* GaAl2P2Sb [P3m1]: GGA-PBE lowest Γ-point phonon frequency excluding acoustic modes (imaginary reported as negative) 59.73 1/cm
* RuW [No. 187]: GGA-PBE (remark: without LO-TO splitting) highest phonon wavenumber at q = 0 (without LO–TO splitting) 159 1/cm
* L12 Pt3Fe [Pm-3m]: GGA-PBEsol (remark: not the ground state; doubtful) bulk modulus 257 GPa
* NaInS2 [R-3m], +2% biaxial strain in the (0001) plane: GGA-PBEsol (remark: without LO-TO splitting) highest phonon wavenumber at q = 0 (without LO–TO splitting) 272 1/cm [measured: NaInS2 (rhombohedral layered, R-3m): highest zone-centre phonon 293 cm⁻¹ (film, 300 K, Raman)]
* Sn2Cu2AgPd3 [No. 6]: r²SCAN electronic DOS in a window of about ±0.2 eV centered on the Fermi energy 0.344 states/eV per atom
* In [No. 139], at 1 gigapascals: RPBE average volume per atom 27.5 Å^3/atom [measured: In (I4/mmm) at ambient pressure: volume 25.49 Å³/atom (diffraction)]
* VNbO4 [Cmmm], +0.8% biaxial strain in the (001) plane: GGA-PBEsol net magnetic moment μ 0.30 μB per atom
* 4H-Ag, under uniaxial strain of +1.5% in the [1-100] direction: GGA-PBE calculated energy band gap 0.00 eV [measured: unstrained Ag (phase not stated): band gap 0 eV (a metal, no gap)]
* NbTi2PbO6 [No. 123]: r²SCAN net magnetic moment μ 0.28 μB per atom
* Pd3IrSi4 [No. 6]: GGA-PBEsol (remark: doubtful: it includes the strain energy of another functional's geometry) formation enthalpy -0.65 eV per atom
* TaTiHfN3 [No. 164], P-3m1-ordered, unlike-pair fraction 0%: LDA calculated energy band gap 0.00 eV
* AgLaO3 [No. 221]: GGA-PBEsol formation enthalpy -1.63 eV per atom
* RuPt [P4/mmm], +1.6% biaxial strain in the (001) plane: rSCAN electronic DOS in a window of about ±0.2 eV centered on the Fermi energy 1.358 states/eV per atom, mean magnitude of the group velocity on the Fermi surface 4.780 10⁵ m/s
* L12 GaFe3 [No. 221], +1.5% biaxial (001) strain at constant perpendicular cell length: GGA-PBE electronic DOS in a window of about ±0.2 eV centered on the Fermi energy 0.463 states/eV per atom, mean magnitude of the group velocity on the Fermi surface 2.746 10⁵ m/s, spin polarisation in the vicinity of the Fermi level -33.53 %, highest spin moment of any atom 2.406 Bohr magnetons [measured: unstrained GaFe3 (Fm-3m): ordered moment 1.7 μB (for Fe)]
* SiSn [Pmma], -3.6% biaxial strain in the (100) plane, other dimensions held: GFN1-xTB (tight binding) (remark: without LO-TO splitting) highest phonon wavenumber at q = 0 (without LO–TO splitting) 535 1/cm
* Cd7S4Se3 [No. 160]: optB88-vdW average volume per atom 27.6 Å^3/atom